First-principles data

- lutetium tantalum oxide LuTaO4 (No. 36), under uniaxial strain of +2% in the [001] direction: LAK hole conductivity effective mass (directional harmonic mean) 1.963 m_0
- Re2Nb2S7Te (No. 6): LDA volume 18.2 Å^3/atom
- Cd4Zn2Se3Te3 (No. 8): HSE06 volume 29.9 Å^3/atom
- intermetallic YbIrIn5 (No. 123): r²SCAN-L DOS within ~0.2 eV of E_F 0.375 states/eV per atom
- rock-salt CdTe (No. 225), uniaxial ε_[001] = +1.6%, ε_⊥ = 0: HSE06 calculated bandgap 0.00 eV [experiment: unstrained CdTe (zincblende, F-43m): band gap = 1.43 eV (298 K)]
- intermetallic ScMnPt2 (No. 123), biaxial ε_∥ = -2.4%, (001) plane: PBEsol (remark: doubtful) MAE (positive for easy axis) 0.565 meV per atom, magnetocrystalline anisotropy constant K (K > 0 for an easy axis) 6.045 MJ/m³, strain energy 15.10 meV per atom
- β-CuPd: PBEsol heat of formation -0.11 eV atom⁻¹ [experiment: formation enthalpy = -0.131 eV/atom]
- Na3InCl6 (R3): PET-OMat-S (machine-learned potential) volume 26.1 Å^3/atom
- intermetallic AlW5 (No. 12): EAM (force field) softest optical mode frequency at q = 0 (negative if unstable) 115.5 cm^-1
- InAlPSb (P3m1), on the lattice of InGaPSb: PBE0-1/3 calculated bandgap 1.99 eV
- CaCd5Se6 (C2/m): r²SCAN volume 23.6 Å^3/atom
- palladium selenide PdSe2 (No. 14), biaxial ε_∥ = -3%, (010) plane: r²SCAN+rVV10 strain energy 15.69 meV per atom, average in-plane stress (tensile positive) -3.948 GPa